First-principles data

Formula, Space group, System, measured, Theory, Result
krutaite (copper diselenide), -, -, CuSe2 (Pnnm): volume 19.43 Å³/atom (diffraction), r²SCAN, V/N 19 Å^3/atom
Ta3Te4, P63/m, -, -, "r2SCAN+rVV10, from the Fermi surface", mean plasma frequency 1.92 eV
hafnium(IV) sulfide, R-3m, -, -, r²SCAN, static relative permittivity ε_s entering the polaron model 22.2
Li6AsN, R-3m, -, -, GGA-PBEsol, ρ_calc 1.81 g/cm³; density of states at the Fermi level 0.02 per eV per atom
SiTeO4, Pnma, -, -, HSE, calculated minimum direct band gap 5.11 eV; calculated energy gap including spin-orbit interaction 4.98 eV; ρ_calc 3.95 g/cm³; E_compound − E_competing phases 87 meV/atom
Zr2AuH2, I4/mmm, -, -, r²SCAN, hyperbolic window width ΔE 0.00 eV; CIELAB chroma 8; lightness L* 70; a* (CIE 1976 L*a*b*) 8; CIELAB yellow-blue coordinate b* -1; lowest of the three principal plasma energies 4.06 eV
half-Heusler TiCoAs, -, temperature: 300, -, r²SCAN, maximum directional lattice thermal conductivity at 300 K from the Boltzmann transport equation with r2SCAN 36.08 W/mK; 300 K lattice thermal conductivity (LTC) in the lowest-κ direction from r2SCAN Boltzmann transport calculations 36.08 W/mK; r2SCAN Boltzmann-transport lattice thermal conductivity anisotropy (highest/lowest direction) at 300 K 1.00; mean κ_lat at 300 K with no phonon–isotope scattering (r2SCAN phonon BTE) 36.92 W/mK; mean fractional phonon linewidth at T = 300 K from r²SCAN Boltzmann transport calculations 0.2 %; ratio of coherence conductivity κ_c to total lattice thermal conductivity κ_L at 300 K (BTE with the r2SCAN functional) 0.0 %
LuMg2Ni, Fm-3m, -, -, GGA-PBEsol, E_form 0.1 eV per atom
LaInO2, R-3m, -, -, derived from G₀W₀@r2SCAN, calculated QP gap at the G0W0 level 2.36 eV
CsNaPdP2, Cmcm, -, -, "PBEsol, on the structure from r2SCAN+rVV10", PBEsol high-frequency dielectric constant 10.04
CaLaO(BO3), P-62m, -, -, r²SCAN, V/N 14 Å^3/atom
Sc2OsIn, Fm-3m, -, -, LDA, E_form -0.4 eV per atom